Computed values

Q: What does r2SCAN give for TbAlB4 in Cmmm?
A: The lowest plasma frequency of any direction is 3.01 eV, the highest plasma frequency of any direction is 5.61 eV, the root-mean-square Fermi velocity is 7.95 10⁵ m/s, the resistivity times mean free path is 23.9 10⁻¹⁶ Ω m², the resistivity times mean free path, along the best axis is 14.1 10⁻¹⁶ Ω m² and the resistivity times mean free path, along the worst axis is 43.9 10⁻¹⁶ Ω m².

Q: What does r²SCAN+U give for ilmenite-type MnSnO3 in R-3?
A: The energy of formation is -1.98 eV/atom.

Task: estimate the r2SCAN result for the (110) facet of Ga₁₂ZnBa₄Ge₄P₆ in I4̄3m.
Answer: surface energy 0.79 J/m2

Q: What does r2SCAN give for the (110) facet of CuS in F4̄3m?
A: The work function is 6.06 eV.

Q: What does r2SCAN give for InZr3N4 in Pm-3m?
A: The bulk modulus is 228 GPa.

Q: What does r2SCAN give for Cs2Cr3Hf4Si3O24 in C2?
A: The density is 4.59 g/cm³, the energy above competing phases is 82 meV/atom and the cohesive energy is 6.11 eV/atom.

Q: What does HSE06+D3 give for SnNaAs in R3m?
A: The calculated band gap is 0.60 eV.
When SnNaAs (P63mc) is measured, the band gap is 0.65 eV (powder, diffuse reflectance).

Q: What does r2SCAN give for Ga₃Co₄Ta in R3̄m?
A: The net moment is 0.32 μB/atom.

Task: estimate the r2SCAN result for Zr2BeSiTe in P-6m2.
Answer: volume 18.4 Å³/atom

Q: What does vdW-DF3-opt2 give for YTe3Se in P4/nmm?
A: The net moment is 0.00 μB/atom.

Task: estimate the r²SCAN+rVV10 result for ScAcO₃ in R3̄c.
Answer: energy of formation -3.89 eV/atom

Q: What does r2SCAN give for Mg₃Sb₂ in Fdd2?
A: The bulk modulus is 42 GPa.
In the lab, Mg3Sb2 (trigonal CaAl2Si2-type, P-3m1) shows a bulk modulus of 38 GPa (300 K, equation of state fit to powder XRD).

Task: estimate the r²SCAN+rVV10 result for MoO3·H2O in P1.
Answer: volume 10.8 Å³/atom

Q: What does r2SCAN give for Sn₂MgBaTe₂O₁₂ in P312 (temperature: 300)?
A: The lattice thermal conductivity in its best direction at 300 K by the Boltzmann equation in r2SCAN is 6.34 W/(m K), the mean lattice thermal conductivity with one isotope of each element at 300 K by the Boltzmann equation in r2SCAN is 5.16 W/(m K), the share of the heat-carrying phonons' scattering that is by four-phonon collisions at 300 K by the Boltzmann equation in r2SCAN is 5.0 %, the free path beyond which half of the heat is carried at 300 K by the Boltzmann equation in r2SCAN is 22.0 nm, the lattice thermal conductivity along a at 300 K by the Boltzmann equation in r2SCAN is 6.34 W/(m K) and the lattice thermal conductivity along b at 300 K by the Boltzmann equation in r2SCAN is 6.34 W/(m K).

Q: What does Boltzmann equation in PET-MAD, on a structure that the potential relaxed and DFT didn't give for BeAs₂ in C2/c (temperature: 300)?
A: The mean lattice thermal conductivity at 300 K by the Boltzmann equation in a learned potential is 40.95 W/(m K), the lattice thermal conductivity in its best direction at 300 K by the Boltzmann equation in a learned potential is 43.85 W/(m K), the lattice thermal conductivity in its worst direction at 300 K by the Boltzmann equation in a learned potential is 35.58 W/(m K), the ratio of the best direction's lattice thermal conductivity to the worst's at 300 K by the Boltzmann equation in a learned potential is 1.23, the mean lattice thermal conductivity with one isotope of each element at 300 K by the Boltzmann equation in a learned potential is 40.95 W/(m K) and the mean width of the phonons, as a share of their frequency, at 300 K by the Boltzmann equation in a learned potential is 0.35 %.

Task: estimate the r2SCAN result for PtLi₃Ge₂ in I4₁/amd.
Answer: resistivity at 300 K of a square wire 8 nm wide in r2SCAN 38.5 μΩ cm

Q: What does r2SCAN give for PON in P41?
A: The volume is 12.3 Å³/atom.

Task: estimate the perturbation theory (r²SCAN) result for LuSbTe₃ in R3̄m (temperature: 600, bands: hse06, carriers: holes, doping: 19).
Answer: electronic permittivity, as AMSET was given it 17.7

Q: What does r2SCAN give for Mg₃KGeAs in P4/nmm?
A: The density is 2.99 g/cm³, the energy above competing phases is 0 meV/atom and the cohesive energy is 2.73 eV/atom.

Task: estimate the r²SCAN+U result for Cu₂Y₂O₅ in P6̄2m.
Answer: energy of formation -2.50 eV/atom
As measured, Cu2Y2O5 (Pna21) has a formation enthalpy of -2210 kJ/mol (powder, 298.15 K).

Q: What does r2SCAN give for the (10-13) surface of LiCd2 in P6222?
A: The surface energy is 0.61 J/m2.

Task: estimate the r²SCAN+rVV10 result for Tm₃As₂S₃ in I4/mmm.
Answer: shear modulus 56 GPa and Young's modulus 139 GPa

Q: What does r2SCAN give for WO₃ in P31m?
A: The density is 6.36 g/cm³, the energy above competing phases is 13 meV/atom and the cohesive energy is 6.42 eV/atom.
Measurements on WO3 (P21/c) find a density of 7.16 g/cm³ (crystalline, approximate) and a cohesive energy of 2439.8 kJ/mol (standard enthalpy of atomisation at 298 K).

Task: estimate the r2SCAN result for the (010) facet of Nb₃TaTi₈Ga₄Sc₄Sb₄O₄₈ in Cm.
Answer: surface energy 1.11 J/m2

Task: estimate the r2SCAN result for Zn₂CdTeBr₄ in I4̄m2.
Answer: bulk modulus 12 GPa

Task: estimate the r²SCAN+U with independent particles and r²SCAN+U's gap result for CuHoO₃ in Pnma.
Answer: spread of the onset of absorption between polarisations 0.06 eV, electronic permittivity by independent particles 11.03, absorption coefficient at 589 nm 49.71 per μm and limiting solar efficiency of a film 30 nm thick 24.0 %

Q: What does r²SCAN+rVV10, without spin-orbit coupling, over all directions give for Y2Sn2O5S2 in I4/mmm?
A: The mean electron mass is 0.34 m_e.

Q: What does r2SCAN give for Pt2In2As in P3m1?
A: The energy of formation is -0.36 eV/atom.

Q: What does PBEsol, with the gap widened to HSE06's give for OsTmH₅ in Cmcm (remark: 4f levels left out)?
A: The electronic permittivity with the gap widened to HSE06's is 7.3 and the static permittivity with the gap widened to HSE06's is 23.3.

Q: What does r²SCANh give for Ti₇La₄Pb₄O₂₄ in P3?
A: The energy of formation is -3.09 eV/atom.

Q: What does r2SCAN give for GaCuSeS in I2₁2₁2₁?
A: The lattice thermal conductivity in its best direction at 300 K by the Boltzmann equation in r2SCAN is 7.27 W/(m K).

Task: estimate the r2SCAN result for Ba₂Si₃Te₂O₁₂ in Fdd2.
Answer: energy of formation -2.46 eV/atom